Simulation summary

Compound, Symmetry, Case, expt., Method, Calculated lowest direct bandgap [eV]
wurtz-kesterite Ag2ZnSiS4, -, +1.5% biaxial strain in the (010) plane, unstrained Ag2ZnSiS4 (Pc): optical gap 3.28 eV, DD-r2SCANH+SOC, 3.452
GeCl2, P212121, -, -, TPSSh, 3.329
In2O3, R-3, +0.75% shear strain between [11-20] and [1-100], "unstrained In2O3 (cubic, Ia-3): band gap 2.8 eV", HSE, 2.741
rhombohedral As2 Cs1 Cu3 K2, R-3m, -, -, B3LYP, 2.531
tetragonal In1 O1, I4/mmm, +1% biaxial strain in the (001) plane, -, r2SCANh, 1.483
rhombohedral Na1 Se2 Y1, R-3m, on the lattice of NaInSe2, -, AM05, 2.441
tetragonal Ge1 N4 Si1 Sr2, I-4, -, -, HSE, 4.861
trigonal Cd6 S5 Se1, P31m, -, -, HSE, 2.094
monoclinic Cd1 Hg1 Se3 Zn1, Cc, +1% uniaxial strain along [010], -, TPSSh, 0.921
Ca4SbTe2Cl, I4/mmm, -, -, HSE12s+SOC, 1.829
FeOCl-type HfNCl, -, -, "HfNCl (R-3m): smallest direct gap 4.0 eV (powder, optical spectroscopy)", HSE06+D3(BJ), 3.261
monoclinic Ag1 P2, P2_1/c, -1% biaxial strain in the (100) plane, -, evGW0@r2SCAN, 1.131